Within HSEsol, KInS2 (I4/mcm, #140) is found to have a magnetic moment per atom of 0.00 μB per atom.
Within r²SCAN, BeCO3 (P42/mbc, #135) is found to have an ε_∞ (r2SCAN) of 2.38.
Within r2SCAN+rVV10, Gd4Te7 (P-4m2, #115) (remark: the magnetic order is undecided) is found to have a maximum on-site magnetic moment of 7.06 Bohr magnetons and a Fermi-level spin polarization magnitude of 5 %.
SrAg2 (P6/mmm, #191) was studied in r²SCAN, where its E_form equals -0.27 eV atom⁻¹.
Within r²SCAN, NiFe2TaO6 (P1, #1) is found to have a calculated E_g (direct) of 0.72 eV.
Within r2SCAN+rVV10, K3V5O14 (P31m) is found to have a modulus of rigidity (G) of 24 GPa and a Young's modulus of 63 GPa.
TcRh4Ga5 (C2/m, #12) was studied in r²SCAN, where its E_form equals -0.63 eV atom⁻¹.
rock-salt LaO (Fm-3m) was studied in r²SCAN, where its E_form equals -3.06 eV atom⁻¹.
Na5LiSb2 (P-6m2, #187) was studied in r²SCAN, where its calculated E_g (direct) equals 1.12 eV.
CoMn2O4 (I41/amd) was studied in PBE, where its atomic volume equals 10.7 Å³/atom.
Mg3TeSe2 (R3m, #160) was studied in an optimally tuned hybrid (PBE-based), where its tuned short-range Hartree–Fock exchange fraction equals 43.8 % and its quadratic spread of the Wannier function used to tune the functional equals 2.78 Å².
Within HSE06, K3Au(N3)2 (P-3m1, #164) is found to have a calculated E_g (direct) of 3.02 eV.
Within HSE06, Cu6NbVSe8 (P-42m, #111) is found to have a calculated band gap of 1.81 eV.
SrCuSF (P4/nmm, #129) was studied in DD-r2SCANH with spin-orbit coupling, where its calculated band gap equals 3.56 eV. As measured, it has a band gap of 3.1 eV.
Within r²SCAN, ZrSiO (P4/nmm, #129) is found to have an incompressibility of 184 GPa.
perovskite KCuF3 (I4/mcm) was studied in r²SCAN, where its magnetic moment per atom equals 0.00 μB per atom.
Cu2CdSiSe4 (I-4, #82) was studied in HSEsol, where its calculated band gap equals 1.71 eV.
Within r2SCAN+U, wolframite-type MgMoO4 (P2/c) is found to have an atomic volume of 10.9 Å³/atom. Experimentally, MgMoO4 (C2/m) has a volume of 13.23 Å³/atom (293 K, diffraction).
Within r2SCAN+U, Li7CuFe2O10 (P-1, #2) is found to have a volumetric mass density of 3.84 g/cm3 and a signed distance to the hull of all other phases (positive above) of -2 meV per atom.
Within PBE, Ta2B2Sb (P4/mbm) is found to have a volumetric mass density of 12.48 g/cm3, a signed distance to the hull of all other phases (positive above) of 789 meV per atom, an energy of cohesion of 6.16 eV atom⁻¹ and a density of states at the Fermi energy of 0.71 per eV per atom.
K2LiRhBr6 (P-3m1) was studied in r2SCAN+rVV10, where its calculated band gap equals 1.66 eV.
Li4Ga3H12(BH4) (P2, #3) was studied in r²SCAN, where its calculated band gap equals 5.42 eV.
CsPbBiBr6 (Pc, #7) was studied in r2SCAN+rVV10, where its E_form equals -1.19 eV atom⁻¹.
monoclinic YbNbO4 was studied in PBE, where its E_form equals -2.87 eV atom⁻¹.